First-principles data

compound	space group	system	expt.	theory	remark	result
intermetallic Zr4Zn3Al	P4/mmm	-	-	SevenNet-l3i5 (machine-learned potential)	-	bulk elastic modulus 105 GPa
intermetallic Sr4Pt3Ga	Pmm2	neutral Ga_Pt center (next to 2 Ga), simulation box of 32 atoms	-	r2SCAN+SOC	-	DOS near EF (about ±0.4 eV) 0.434 states/eV per atom
manganese nitride (Mn3N)	-	thin film exposing the (11-20) face, around 8 angstroms thick, outermost manganese swapped out for iron	-	GGA-PBEsol	-	work function φ 4.43 eV
gallium telluride (GaTe)	R-3m	two-dimensional crystal, 2 layers thick	GaTe (P63/mmc): smallest direct gap = 1.45 eV (film, optical transmission)	HSE06+D3	-	calculated minimum vertical band gap 1.899 eV
Al2Ga4N2P3As	P1	-	-	MVS	-	calculated band gap 0.76 eV
SrCaAl2O5	Cm	-	-	SevenNet-0 (machine-learned potential)	-	formation energy from the elements -3.01 eV per atom
SrMg5	P4/mmm	neutral Mg vacancy (site 2 of 3), 54-atom cell, Mg-rich	-	MS-PBEl	doubtful	formation energy 0.58 eV
bismuth aluminum oxide (BiAlO3)	Pcca	(001) surface, film 19.6 angstroms in thickness	-	HSE06 hybrid DFT	-	ionization potential (IP) 6.19 eV
gold tin antimonide (AuSn2Sb)	R3m	(11-20) surface, film 6.2 angstroms in thickness	-	HSE06 hybrid DFT	-	calculated band gap 0.00 eV
In3Al3NP5	P3m1	Ga_Al center (site 1 of 3), site fraction 1/9	-	PBE0	-	calculated maximum bandgap in the neighbourhood of the Fermi energy 0.955 eV; calculated energy gap between occupied and unoccupied states 0.955 eV
hafnium titanium aluminum carbide (HfTi3Al2C2)	P3m1	Mg_Ti center (site 3 of 3), site fraction 1/12	-	r2SCAN meta-GGA	-	ΔE_sub 2.43 eV
ZrIrRhIn	I-4m2	neutral Rh-on-Zr antisite, 32-atom cell	-	r2SCAN meta-GGA	-	DOS near EF (about ±0.4 eV) 0.338 states/eV per atom